DFT results

compound	space group	case	theory	remark	result	experimental value
ThTiGeO6	Cm, monoclinic	-	HSE06 hybrid DFT	-	volume 12.6 Å³/atom	-
Ba3La4Bi6	R3	-	DFT (PBE)	-	magnetic moment 0.00 μB/atom	-
RuC3O3Cl2	C2/m	-	r2SCAN+rVV10	-	formation energy -0.88 eV/atom	-
Nb2Mn3Fe	Ama2	-	r2SCAN meta-GGA	-	volume 14.3 Å³/atom	-
KYbLuF6	P-6, hexagonal	-	r2SCAN meta-GGA	-	volume 13.0 Å³/atom	-
ScAsO4·H2O	C2/c	-	r2SCAN+rVV10	-	volume 11.1 Å³/atom	-
ScPt2Ag	Fm-3m, cubic	-	DFT (PBE)	-	volume 17.1 Å³/atom	-
K2TeI6	P4_2/m, tetragonal	-	r2SCAN+rVV10	-	density 3.92 g/cm³; energy above competing phases 43 meV/atom; cohesive energy 2.27 eV/atom	-
ReO2	Fm-3m, cubic	NSP calculation	DFT (PBE)	-	formation energy -0.94 eV/atom	ReO2 (phase not stated): formation enthalpy = -425 kJ/mol, or -1.47 eV/atom
NaBiHf2O6	R3, rhombohedral	-	r2SCAN+rVV10	-	magnetic moment 0.00 μB/atom	-
MnCo2PdN	P4_2/mmc, tetragonal	-	r2SCAN meta-GGA	-	magnetic moment 1.50 μB/atom	-
SnBrCl	Pmc2_1, orthorhombic	-	r2SCAN+rVV10	-	calculated band gap 3.13 eV	-
Li4PrZnSb3	R3m, rhombohedral	-	r2SCAN+rVV10	4f moments left out	magnetic moment 0.00 μB/atom	-
cubic TbH3	-	-	DFT (PBE)	-	volume 8.8 Å³/atom	-
hexagonal TaB2	-	NSP calculation	DFT (PBE)	-	volume 9.2 Å³/atom	TaB2 (P6/mmm): volume = 8.81 Å³/atom (diffraction)
RbAu3Te2	P-3m1	-	r2SCAN+rVV10	-	magnetic moment 0.00 μB/atom	-
Cs3Cr2I3Br6	R3m, rhombohedral	-	DFT (PBE)	-	volume 39.0 Å³/atom	-
VMo2N3	P6_3mc, hexagonal	-	r2SCAN meta-GGA	-	volume 9.5 Å³/atom	-
TlTe2	P-3m1, trigonal	-	r2SCAN+rVV10	-	density 8.15 g/cm³; energy above competing phases 174 meV/atom; cohesive energy 2.47 eV/atom; states at Fermi level 0.59 per eV per atom	-
LiUF6	R-3	-	r2SCAN+rVV10	-	largest atomic moment 0.87 μB; magnetisation 0.11 T; lead of parallel spins over the best other order 0.0 meV per magnetic atom	-
NaCr3Se3S2	P21/m	-	DFT (PBE)	-	magnetic moment 0.00 μB/atom	-
La5Os4Cu4Br2	P-3m1, trigonal	-	DFT (PBE)	-	volume 25.9 Å³/atom	-
Li15Y3Cu2	P4/mmm, tetragonal	-	r2SCAN meta-GGA	-	density 1.93 g/cm³; energy above competing phases 17 meV/atom; cohesive energy 2.22 eV/atom; states at Fermi level 0.52 per eV per atom	-
CoVO3	P-1, triclinic	-	r2SCAN meta-GGA	-	magnetic moment 0.00 μB/atom	-